Computed values

| Crystal | Symmetry | System | lab value | Method | Result |
|---|---|---|---|---|---|
| Nb4CN3 | #38 | - | - | DFT-r2SCAN | unit-cell edge length a 2.978 angstrom; cell parameter along the b axis 5.729 angstrom; cell length c 10.31 angstrom; theoretical density 8.031 g cm⁻³; avg. NN distance r_NN 2.229 angstrom |
| Zr2P2O | C2/m | -1% biaxial strain in the (100) plane | - | DFT-r2SCAN | unit-cell edge length a 11.59 angstrom; cell parameter along the b axis 5.183 angstrom; cell length c 7.038 angstrom; theoretical density 4.633 g cm⁻³; avg. NN distance r_NN 2.274 angstrom; shortest bond length from O to its first coordination sphere 2.047 angstrom |
| FrOsF6 | #148 | - | - | DFT-HSE06 | unit-cell edge length a 8.247 angstrom; cell length c 8.427 angstrom; theoretical density 5.291 g cm⁻³; avg. NN distance r_NN 2.054 angstrom |
| Mg3Zn5S7Se | #156 | - | - | DFT-r2SCAN | unit-cell edge length a 3.905 angstrom; cell length c 25.57 angstrom; theoretical density 3.458 g cm⁻³; avg. NN distance r_NN 2.368 angstrom |
| C6N4 | #14 | at 1.5 gigapascals | C6N4 (P21/c): b = 6.21 Å (295 K, X-ray diffraction, on the paper's own axes) | r²SCAN+D3(BJ) | unit-cell edge length a 6.656 angstrom; cell parameter along the b axis 5.806 angstrom; cell length c 9.121 angstrom; theoretical density 1.567 g cm⁻³; avg. NN distance r_NN 1.195 angstrom; shortest bond length from C to its first coordination sphere 1.152 angstrom |
| Pb2Sn4TeSe5 | #5 | - | - | DFT-r2SCAN | unit-cell edge length a 7.494 angstrom; cell parameter along the b axis 13.29 angstrom; cell length c 7.503 angstrom; angle β between the conventional lattice vectors a and c 109.8 deg |
| rhombohedral LaFeO3 | R-3c | -2% uniaxial strain along [0001] | unstrained LaFeO3 (orthorhombic perovskite, Pbnm setting, Pnma): density = 6.656 g/cm³ (X-ray density) | DFT-r2SCAN | unit-cell edge length a 5.636 angstrom; cell length c 13.17 angstrom; theoretical density 6.675 g cm⁻³; avg. NN distance r_NN 2.085 angstrom; shortest bond length from Fe to its first coordination sphere 2.006 angstrom; maximum distance from Fe to its first-shell neighbors 2.006 angstrom |
| Li2YSbTe4 | #10 | - | - | DFT-r2SCAN | unit-cell edge length a 7.486 angstrom; cell parameter along the b axis 4.340 angstrom; cell length c 7.563 angstrom; theoretical density 5.274 g cm⁻³; avg. NN distance r_NN 3.059 angstrom; angle β between the conventional lattice vectors a and c 109.6 deg |
| In2Ga2As3Sb | P3m1 | +0.8% uniaxial strain along [1-100] | - | DFT-r2SCAN | unit-cell edge length a 4.250 angstrom; cell length c 14.04 angstrom; theoretical density 5.442 g cm⁻³; avg. NN distance r_NN 2.555 angstrom; shortest bond length from Sb to its first coordination sphere 2.734 angstrom; maximum distance from Sb to its first-shell neighbors 2.821 angstrom |
| alpha-Bi2O3 | P21/c | at 10 GPa | Bi2O3 (alpha, monoclinic, P21/c): a = 5.849, b = 8.164, c = 7.504 Å (300 K, synchrotron powder XRD, on the paper's own axes); Bi2O3 (α (bismite), P21/c) at ambient pressure: density = 9.371 g/cm³ (X-ray) | DFT-r2SCAN | unit-cell edge length a 5.817 angstrom; cell parameter along the b axis 7.627 angstrom; cell length c 7.233 angstrom; theoretical density 10.44 g cm⁻³; avg. NN distance r_NN 2.161 angstrom; shortest bond length from O to its first coordination sphere 2.150 angstrom |
| Na3MoO3F3 | #146 | under biaxial strain of -3% in the (0001) plane | unstrained Na3MoO3F3 (R3): a = 5.631, c = 14.546 Å (diffraction) | DFT-r2SCAN | unit-cell edge length a 5.423 angstrom; cell length c 14.96 angstrom; theoretical density 3.528 g cm⁻³; avg. NN distance r_NN 2.006 angstrom; shortest bond length from Na to its first coordination sphere 2.201 angstrom; maximum distance from Na to its first-shell neighbors 2.397 angstrom |
| MgInI2Cl | #123 | - | - | DFT-HSE06 | unit-cell edge length a 5.890 angstrom; cell length c 4.800 angstrom; theoretical density 4.272 g cm⁻³; avg. NN distance r_NN 2.898 angstrom; average distance from I to its 2 nearest neighbors 2.945 angstrom |